Computed values

Crystal	Symmetry	System	Theory	Result	experiment
wurtzite BN	-	at 2.5 gigapascals	PBEsol	lattice parameter along the a axis 2.537 Å; unit-cell parameter c 4.196 Å; mass density 3.524 g cm⁻³; mean nearest-neighbour distance 1.557 Å; distance from boron to the closest atom in its first coordination shell 1.557 Å; longest center-to-vertex distance in the B coordination polyhedron 1.571 Å	BN (wurtzite (B4), P63mc) at ambient pressure: a = 2.55, c = 4.215 Å (X-ray powder diffraction); BN (wurtzite, P63mc) at ambient pressure: density = 3.49 g/cm³ (calculated from X-ray data)
gamma-TiAl	P4/mmm	at 20 GPa	PBEsol	lattice parameter along the a axis 2.677 Å; unit-cell parameter c 3.869 Å; mass density 4.483 g cm⁻³; mean nearest-neighbour distance 2.677 Å; distance from aluminum to the closest atom in its first coordination shell 2.677 Å; longest center-to-vertex distance in the Al coordination polyhedron 2.706 Å	TiAl (tetragonal P4/mmm): a = 2.831, c = 4.067 Å (phase in multiphase Ta-doped Ti-Al alloy, XRD Rietveld refinement); TiAl (γ, P4/mmm) at ambient pressure: density = 3.83 g/cm³
delta′-LiAl₃	-	-	PBEsol	lattice parameter along the a axis 4.001 Å; mass density 2.278 g cm⁻³; mean nearest-neighbour distance 2.829 Å	a = 4.01 Å (δ' (L12))
NbRu₃Al₂	No. 164	-	PBEsol	lattice parameter along the a axis 4.303 Å; unit-cell parameter c 5.229 Å; mass density 8.912 g cm⁻³; mean nearest-neighbour distance 2.595 Å	-
AlB2-type NbB₂	-	at 6 gigapascals	PBEsol	lattice parameter along the a axis 3.077 Å; unit-cell parameter c 3.265 Å; mass density 7.106 g cm⁻³; mean nearest-neighbour distance 1.988 Å; distance from niobium to the closest atom in its first coordination shell 2.412 Å; longest center-to-vertex distance in the Nb coordination polyhedron 2.412 Å	NbB2 (hexagonal, P6/mmm) at ambient pressure: a = 3.1, c = 3.3 Å, density = 6.97 g/cm³
CdZnS₂	No. 156	-	PBEsol	lattice parameter along the a axis 3.937 Å; unit-cell parameter c 6.532 Å; mass density 4.580 g cm⁻³; mean nearest-neighbour distance 2.373 Å	-
B3 AlAs	-	-3% uniaxial deformation along [111]	PBEsol	lattice parameter along the a axis 5.651 Å; mass density 3.754 g cm⁻³; mean nearest-neighbour distance 2.426 Å; distance from aluminum to the closest atom in its first coordination shell 2.426 Å; longest center-to-vertex distance in the Al coordination polyhedron 2.454 Å; strain averaged over the two transverse directions 0.679 %	unstrained AlAs (F-43m): a = 5.66 Å (298 K); unstrained AlAs (zincblende, F-43m): density = 3.76 g/cm³ (calculated from lattice parameter)
delta′-NbN	-	-	r2SCAN	lattice parameter along the a axis 2.969 Å; unit-cell parameter c 5.581 Å; mass density 8.332 g cm⁻³; mean nearest-neighbour distance 2.210 Å; minimum distance from Nb to any other atom 2.210 Å	a = 2.97, c = 5.55 Å (δ'); NbN (hexagonal): density = 8.4 g/cm³
hexagonal HfB₂	-	at 10 gigapascals	PBEsol	lattice parameter along the a axis 3.094 Å; unit-cell parameter c 3.398 Å; mass density 11.80 g cm⁻³; mean nearest-neighbour distance 2.013 Å; distance from hafnium to the closest atom in its first coordination shell 2.465 Å; longest center-to-vertex distance in the Hf coordination polyhedron 2.465 Å	HfB2 (C32, P6/mmm) at ambient pressure: a = 3.142, c = 3.475 Å (B-rich); HfB2 (hexagonal, P6/mmm) at ambient pressure: density = 11.2 g/cm³ (theoretical density)
YGa₂	No. 191	-1.5% (112̄0) biaxial strain	PBEsol	lattice parameter along the a axis 4.122 Å; unit-cell parameter c 3.985 Å; mass density 6.392 g cm⁻³; mean nearest-neighbour distance 2.617 Å; distance from gallium to the closest atom in its first coordination shell 2.383 Å; longest center-to-vertex distance in the Ga coordination polyhedron 2.400 Å	unstrained YGa2 (P6/mmm): a = 4.2, c = 4.1 Å
Li₂CN₂	No. 139	-	PBEsol	lattice parameter along the a axis 3.656 Å; unit-cell parameter c 8.704 Å; mass density 1.539 g cm⁻³; mean nearest-neighbour distance 1.563 Å	a = 3.69, c = 8.67 Å (tetragonal), density = 1.51 g/cm³ (tetragonal)
CaZn₂Sb₂	No. 164	-2% (0001) biaxial strain	r2SCAN	lattice parameter along the a axis 4.352 Å; unit-cell parameter c 7.554 Å; mass density 5.553 g cm⁻³; mean nearest-neighbour distance 2.761 Å; distance from zinc to the closest atom in its first coordination shell 2.655 Å; longest center-to-vertex distance in the Zn coordination polyhedron 2.786 Å	unstrained CaZn2Sb2 (P-3m1): a = 4.441 Å